DFT results

m-lanthanum niobate | PBE0 | cell volume per atom 13.9 Å^3/atom [measured: volume = 13.85 Å³/atom (diffraction)]
LaNdTe3 in Pnma | hybrid DFT (HSE06) (remark: 4f levels left out) | calculated smallest direct gap 0.61 eV
HfPdGe in Pnma, (112) slab | DFT (r2SCAN) | work function 4.46 eV
Tb3NiSi2 in Pnma | DFT (r2SCAN) (remark: 4f moments left out; the magnetic order is undecided) | total magnetic moment per atom 0.15 μ_B/atom
Li2SrP2 in I4/mmm | DFT (r2SCAN) | heat of formation -0.98 eV/atom
Cd2Ga2O5 in R3m | an optimally tuned hybrid (PBE-based, with a spin-orbit correction) | calculated band gap indirectness (E_dir − Eg) from the optimally tuned hybrid 0.00 eV
bcc iron in Im-3m, (110) slab, slab: large | RPBE | ΔE_H (RPBE) -0.58 eV | ΔE_N (RPBE) -1.01 eV | ΔE_H* − ΔE_N* (RPBE) 0.43 eV
CdGaSbTe in I212121 | hybrid DFT (HSE06) | calculated band gap Eg 1.05 eV
TlV5Se8 in Cm | r²SCAN+rVV10 | crystallographic density Dx 6.25 g/cm3 | formation energy with respect to competing phases 2 meV atom⁻¹ | cohesive energy 4.43 eV/atom
Zr3FeN in Cmcm, (130) surface | DFT (r2SCAN) | surface energy σ 1.77 J/m²
Zr2NiAl3 in R-3m | DFT (r2SCAN) | rms group velocity of electrons at the Fermi energy 3.21 10⁵ m/s | a-axis plasma frequency 2.10 eV | plasma frequency for light polarized along b 2.10 eV | Drude plasma frequency for E ∥ c 1.71 eV
La2Ni2Cu in Immm, (001) slab, no spin | r²SCAN+rVV10 | surface energy σ 1.13 J/m²
AgPd2F5 in C2/m | hybrid DFT (HSE06) | calculated band gap Eg 2.42 eV
Ba2ZnAs2 in Ibam, (010) slab | r²SCAN+rVV10 | VBM depth below vacuum 2.77 eV
ScMnGe in P-62m, neutral manganese vacancy | DFT (r2SCAN) | change in net spin moment caused by a single vacancy 3.88 Bohr magnetons
ordered MgGe0.5Si0.5N2 in Pmn21 | hybrid DFT (HSE06) | HSE06 conduction-band complexity factor 1 | HSE06 electron effective mass along the lightest direction 0.24 mₑ | largest principal electron effective mass (HSE06) 0.40 mₑ | HSE06 minimum direct CB1–CB2 splitting near the CBM 1.71 eV | assured HSE06 conduction-band complexity factor 1 | assured electron DOS mass mde calculated with the HSE06 hybrid functional 0.32 mₑ
Ra2V3O9 in Cc | r²SCAN+U | heat of formation -2.81 eV/atom
CdI2-type silicon disulfide, silicon-site arsenic | the study of a defect (r²SCAN+rVV10, against HSE06's band edges) | E_form (mid-gap Fermi level, growth conditions favoring the defect) 0.76 eV
Ba24CuMo7O48 in P1 | DFT (r2SCAN) | crystallographic density Dx 6.19 g/cm3 | formation energy with respect to competing phases 31 meV atom⁻¹ | cohesive energy 5.55 eV/atom
PdAg6 in R-3m, (11-23) surface | DFT (r2SCAN) | surface energy σ 1.09 J/m²
Bi14MoO24 in P1, bismuth-site lead | the study of a defect in HSE06 (with r²SCAN's lattice and size correction) | HSE06 donor charge transition level below the conduction band minimum 2.34 eV | HSE06 defect acceptor level above the VBM 1.57 eV | deepest defect level from the nearest band edge (HSE06) 1.57 eV
Mo2OsB2 in Pnnm, (221) slab | DFT (r2SCAN) | E_ads(O) from r2SCAN -1.13 eV | E_ads(N) from r2SCAN -1.33 eV | E_ads(N) − E_ads(O) (r2SCAN) -0.204 eV
TaNb2W2 in Cmcm | DFT (r2SCAN) | equilibrium crystal shape (ECS) elongation 1.01 | flatness of the equilibrium crystal shape 1.04 | weighted surface energy of the Wulff shape 2.85 J/m² | formation energy at a particle size of 5 nm 0.338 eV/atom | equilibrium crystal shape (ECS) sphericity Ψ 0.94
ZrMnSi in Pnma, double counting: fixed, kelvin: 600 | r²SCAN+DMFT at 600 K with a fixed double counting | proportion of states on the magnetic ions at the poorer edge of the DMFT band gap, defined as 0 if the gap is absent or set by a broad band 0.00 %